First-principles data

HSE06 predicts that neutral antisite Ge on the Ga sublattice in monoclinic Sc₂Ga₂GeO₈ (space group C2/m) (supercell of 26 atoms) has a computed widest band gap in the vicinity of the Fermi level of 3.808 eV and a computed HOMO-LUMO gap of 0.000 eV. HSE06 predicts that B substituting for Zn in CdHg2ZnS4 (space group I-42m) (1 in 4) has a computed widest band gap in the vicinity of the Fermi level of 1.228 eV and a computed HOMO-LUMO gap of 0.000 eV. r2SCAN predicts that monoclinic In₂B₅N₇ (space group Cm) has a computed widest band gap in the vicinity of the Fermi level of 0.854 eV and a computed HOMO-LUMO gap of 0.854 eV. r2SCAN predicts that Ta on the In site in wurtzite indium arsenide (space group P6₃mc) (6.25% Ta-doped) has a computed widest band gap in the vicinity of the Fermi level of 0.509 eV and a computed HOMO-LUMO gap of 0.000 eV. As measured, InAs (wurtzite, P63mc) has a band gap of 0.48 eV (nanostructure, 10 K, polarized photocurrent spectroscopy). r2SCAN gives Ti substituting for Sc in Sr2ScBiO6 (space group P21/c) (1 in 4) a computed widest band gap in the vicinity of the Fermi level of 1.768 eV and a computed HOMO-LUMO gap of 0.000 eV. optB88-vdW gives As on the Bi site in tetragonal Ca₄Bi₂O (space group I4/mmm) (1 out of 10) a computed widest band gap in the vicinity of the Fermi level of 0.860 eV and a computed HOMO-LUMO gap of 0.860 eV. HSE06 gives monoclinic AgCd₃PS₆ (space group Cc) a computed widest band gap in the vicinity of the Fermi level of 2.598 eV and a computed HOMO-LUMO gap of 2.598 eV. LDA predicts that hexagonal Bi₂Ge₃O₉ (space group P6₃/m) has a computed widest band gap in the vicinity of the Fermi level of 2.971 eV and a computed HOMO-LUMO gap of 2.971 eV. PBEsol predicts that Cs on the Fr site (next to 3 Cl and 3 H) in trigonal Fr₃HCl₂ (space group P-3m1) (1 out of 12) has a computed widest band gap in the vicinity of the Fermi level of 2.599 eV and a computed HOMO-LUMO gap of 2.599 eV. HSE06 predicts that Be on the Si site in ringwoodite (magnesium orthosilicate) (1 out of 4) has a computed widest band gap in the vicinity of the Fermi level of 5.810 eV, a computed HOMO-LUMO gap of 0.000 eV, a total magnetic moment per cell of 2 μ_B and a maximum spin magnetic moment on a single atom of 0.393 μ_B. When undoped Mg2SiO4 (forsterite, Pnma) is measured, the band gap is 8.8 eV. HSE06 gives Ga on the Pd site in orthorhombic K₂PdS₂ (space group Immm) (1 out of 7) a computed widest band gap in the vicinity of the Fermi level of 2.118 eV and a computed HOMO-LUMO gap of 0.000 eV. HSE06 gives Cr on the Cu site in chalcopyrite copper gallium telluride (1 out of 10) a computed widest band gap in the vicinity of the Fermi level of 1.051 eV, a computed HOMO-LUMO gap of 1.051 eV, a total magnetic moment per cell of 5 μ_B and a maximum spin magnetic moment on a single atom of 4.232 μ_B. Experiment gives CuGaTe2 (I-42d) a band gap of 1.24 eV (300 K, p-type).